First-principles data

## rhombohedral ZnSiN2 [R3m], (11-20)-oriented surface, 9.3 Å thick layer
PBE+D3 results
EA: 4.3 eV

## Al5AsSb4 [R3m], (11-20) surface, 4.3 Å film
GGA-PBEsol results
EA: 3.8 eV

## rhombohedral AgInTe2 [R3m], (11-20)-oriented surface, 4.6 Å thick layer
PW91 results
EA: 3.8 eV

## ScSbSeTe2, neutral Te antisite on the Se site (TeSe) in a sheet, supercell of 35 atoms
r²SCAN results
remark: doubtful
EA: 4.0 eV

## orthorhombic MgZnO2 [Pmc2_1], (010)-oriented surface, 17.0 Å thick layer
revPBE+D3(BJ) results
EA: 3.7 eV

## orthorhombic CsRbPt3S4 [Fmm2], (110)-oriented surface, 5.5 Å thick layer
GGA-PBEsol results
EA: 3.2 eV

## tetragonal BPS4 [I-4], (100)-oriented surface, 13.2 Å thick layer
PW91 results
EA: 3.5 eV

## orthorhombic NiTiO2Br2 [Pmm2], sheet, number of layers: 1
LDA+U results
remark: doubtful
EA: 6.3 eV

## orthorhombic MgGeN2 [Pna21], (100) surface, 5.6 Å film
GGA-PBE results
EA: 3.5 eV

## fluorite CdF2, (111)-oriented surface, 12.7 Å thick layer
GGA-PBE results
EA: 5.2 eV
experiment: CdF2 (fluorite, Fm-3m): electron affinity 4 eV (single crystal, photoemission yield)

## B2 KCl [Pm-3m], (110) surface, 16.3 Å film
r²SCAN results
EA: 0.8 eV
experiment: KCl (Fm-3m): electron affinity 0.6 eV (published photoelectric threshold minus luminescence-excitation gap)

## α-LiGaO2, (11-20)-oriented surface, 4.3 Å thick layer
GGA-PBEsol results
EA: 3.3 eV

## 1T-PtSe2 [P-3m1], sheet, number of layers: 1
GGA-PBEsol results
EA: 4.4 eV

## InGaN2 [Pmn21], (100) surface, 5.1 Å film
GGA-PBE results
EA: 4.7 eV

## monoclinic Al2PAs [Cm], (010)-oriented surface, 6.0 Å thick layer
GGA-PBEsol results
EA: 5.2 eV

## orthorhombic CsRbCu2O4 [Amm2], (010)-oriented surface, 7.6 Å thick layer
GGA-PBEsol results
EA: 3.4 eV